{"formula": "MgCu23Al8", "sg": "No. 225", "xc": "r2SCAN", "shear modulus [GPa]": 36.2, "Young's modulus [GPa]": 100}
{"formula": "Fe3ScRh2O9", "sg": "No. 193", "xc": "r2SCAN+U", "shear modulus [GPa]": 75, "Young's modulus [GPa]": 201}
{"formula": "δ-AlO(OH)", "sg": "No. 31", "xc": "r2SCAN", "shear modulus [GPa]": 147, "Young's modulus [GPa]": 344, "experiment": "shear modulus = 145.2 GPa (single crystal, Brillouin scattering)"}
{"formula": "Ge2B2O7", "sg": "C2", "xc": "r2SCAN", "shear modulus [GPa]": 33, "Young's modulus [GPa]": 79}